formula, symmetry, system, functional, result, expt.
LaCuGa₂Al, I4̄m2, -, r²SCAN, "resistivity times mean free path, ρλ (along c) 23.76 10⁻¹⁶ Ω m²", -
Mg₂CdO₃, P3̄m1, -, PET-OMat-S+D3(BJ) (machine-learned potential), mean lattice thermal conductivity at 300 K 9.620 W/(m K); lattice thermal conductivity across the c axis at 300 K 10.72 W/(m K); lattice thermal conductivity along the c axis at 300 K 7.416 W/(m K); mean lattice thermal conductivity at 300 K with a single isotope of each element 9.928 W/(m K), -
barium aluminum tantalate, Fm3̄m, external pressure of 10 GPa, r²SCAN, lattice constant a 7.843 Å; density 7.964 g/cm³; mean distance to the nearest neighbour 2.105 Å; shortest distance from Al to its first shell of neighbours 1.931 Å; longest distance from Al to its first shell of neighbours 1.931 Å; change in volume -4.868 %, -
ScInSe₂, P6₃/mmc, under biaxial strain of -1% in the (0001) plane, r2SCAN-L, "energy relative to the unstrained cell 1.344 meV/atom; mean in-plane stress, positive in tension -0.921 GPa", -
scheelite-type BaMoO4, I41/a, -, optB86b-vdW, volume 17 Å³/atom, "volume = 16.67 Å³/atom (298 K, diffraction)"
Zr₂V₃Cr, R3̄m, -, HSE06, volume 16 Å³/atom, -
VIrGe, F4̄3m, -, LAK, hole mass (harmonic mean over directions) 0.795 m_e, -
ordered Mg₂Sn₀.₅Si₀.₅O₄, F4̄3m, -, SOGGA11, hole mass (harmonic mean over directions) 3.688 m_e; shear modulus (Hill average) 67.31 GPa; Young's modulus (Hill average) 173.3 GPa; highest zone-centre vibration of the computed cell 757.6 cm⁻¹; energy of mixing from Mg2SiO4 and Mg2SnO4 in the Fd-3m structure 24.07 meV/atom; Poisson's ratio (Hill average) 0.287, -